Calculated properties

Calculations on orthorhombic N3 P1 W1 [Amm2] (+1% biaxial strain in the (010) plane) with PET-OMAD-S (machine-learned potential) yield a V/N of 13.5 Å³ per atom.

With PBEsol, we obtain for rhombohedral ordered W0.5Mo0.5B2 [R-3m] (-0.75% biaxial strain in the (10-10) plane) a V/N of 8.9 Å³ per atom.

Calculations on L12 Fe3Ga [Pm-3m] with PBE yield a V/N of 12.2 Å³ per atom. When Fe3Ga (Pm-3m) is measured, the volume is 12.45 Å³/atom (diffraction).

With PBE+D3, we obtain for RbC8 [P6/mmm] (+2% biaxial strain in the (0001) plane) a V/N of 14.0 Å³ per atom.

With GFN1-xTB (tight binding), we obtain for CoNiSi2 [Pmn21] (-1% biaxial strain in the (100) plane) a V/N of 12.7 Å³ per atom.

Calculations on trigonal Ga3 In1 S3 Se1 [P3m1] (-3% uniaxial strain along [0001]) with PBEsol+D3(BJ) yield a V/N of 21.5 Å³ per atom.

Calculations on orthorhombic lanthanum gallium oxide with PBE yield a V/N of 12.3 Å³ per atom. When it is measured, the volume is 11.78 Å³/atom (diffraction).

With PET-OMAD-S (machine-learned potential), we obtain for hexagonal ordered W0.5Mo0.5Ru3 [P-6m2] (-1.5% uniaxial strain along [1-100]) a V/N of 13.7 Å³ per atom.